Computed values

In experiments on GaAs (F-43m), the band gap is 1.43 eV (bulk).
Q: What does GW (G0W0@LDA) give for wurtzite gallium arsenide [P6₃mc, hexagonal]?
A: The calculated min. direct gap is 0.959 eV.

Task: estimate the DFT (PBE) result for K₂Na₃I₅ [I4/mmm, tetragonal] (remark: doubtful: it includes the strain energy of another functional's geometry).
Answer: ΔEf -1.4 eV/atom

Q: What does DFT (r2SCAN) give for zinc silicate phase II (+1.5% biaxial strain in the (001) plane)?
A: The strain energy Es is 2.216 meV atom⁻¹ and the ⟨σ∥⟩ (tension positive) is 2.231 GPa.

Task: estimate the DFT (PBE) result for ZrSnS₄ [Cmmm, orthorhombic].
Answer: volume per atom 24 Å³/atom

Task: estimate the LAK result for Ir₃Te₅Se [Cm, monoclinic] (+0.8% biaxial strain in the (010) plane).
Answer: DOS within ~0.2 eV of EF 0.189 states/eV per atom, strain energy Es 1.654 meV atom⁻¹ and ⟨σ∥⟩ (tension positive) 1.367 GPa

Task: estimate the GW (G0W0@PBE) result for KLiTe [P4/nmm] (-1.5% biaxial strain in the (001) plane).
Answer: calculated E_gap 3.9 eV

Q: What does optB88-vdW give for PbGe4Se3Te2 [R3m] (-1.2% biaxial strain in the (0001) plane)?
A: The electron effective mass m* is 0.22 m_0.

Task: estimate the DFT (PBEsol) result for Ta₃VSe₁₀ [Cm, monoclinic] (+1% biaxial strain in the (001) plane).
Answer: distance from Se to its farthest first-shell neighbor 2.585 Å and (001) out-of-plane strain -1.074 %

Task: estimate the PBE0 result for AlB3N4 [Imm2].
Answer: calculated min. direct gap 5.004 eV

Q: What does DFT (PBE) give for BST50 [Pm, monoclinic] (at 6 GPa)?
A: The distance from Ba to its farthest first-shell neighbor is 2.906 Å and the volume change is -4.613 %.

Q: What does LAK give for HfZrTaN₃ [P3m1, trigonal]?
A: The DOS within ~0.2 eV of EF is 0.319 states/eV per atom.

Task: estimate the r2SCAN+rVV10 result for W₂Ti₂S₃Se₅ [P3m1, trigonal].
Answer: DOS within ~0.4 eV of EF 0.205 states/eV per atom

Q: What does SCAN give for InGaAl₂O₆ [R3, rhombohedral] (-2.4% biaxial strain in the (0001) plane) (remark: doubtful)?
A: The hole effective mass mh* harmonically averaged over directions is 2.941 m_0.

Task: estimate the DFT-LDA result for a two-dimensional structure of ZrSSe (remark: doubtful).
Answer: E_vac − E_CBM 5.5 eV

Task: estimate the DFT (PBEsol) result for HfTiO4 [P21] (+3% uniaxial strain along [001]).
Answer: calculated min. direct gap 2.682 eV

Task: estimate the MACE-MPA-0+D3(BJ) (machine-learned potential) result for Y₃Sc₄N₇ [R3̄m, rhombohedral] (R-3m order with 14% unlike pairs).
Answer: volume per atom 13 Å³/atom

Q: What does DFT (PBEsol) give for Pb₃In₂O₅F₂ [I4/mmm, tetragonal]?
A: The volume per atom is 16 Å³/atom.

Task: estimate the DFT (r2SCAN) result for PtCoNi2Si8 [Cm].
Answer: DOS within ~0.4 eV of EF 0.165 states/eV per atom

Q: What does LAK give for L11 NiCu [R3̄m, rhombohedral] (remark: doubtful)?
A: The DOS within ~0.2 eV of EF is 0.716 states/eV per atom and the spin polarization around the Fermi energy is -57.48 %.

Experimentally, Ta2O5 (Pmmm) has a volume of 12.73 Å³/atom (diffraction).
Q: What does RPBE give for tantalum pentoxide [Cmmm, orthorhombic] (started as P2/m)?
A: The volume per atom is 14 Å³/atom.

Q: What does DFT (r2SCAN) give for Ba2HfTiSe6 [Pmm2] (remark: doubtful: the gap is so narrow that the bands may be crossed or inverted)?
A: The calculated min. direct gap is 0.421 eV.

Q: What does DFT-LDA give for silver sulfide bromide [Fmm2, orthorhombic]?
A: The volume per atom is 21 Å³/atom.

Q: What does PET-OMAD-S (machine-learned potential) give for YRh₃C [Pm3̄m, cubic] (+1.5% uniaxial strain along [111]) (remark: without LO-TO splitting)?
A: The ω_max(Γ) is 365 cm-1.

Task: estimate the DFT-LDA result for a two-dimensional structure of tantalum disulfide.
Answer: work function 5.3 eV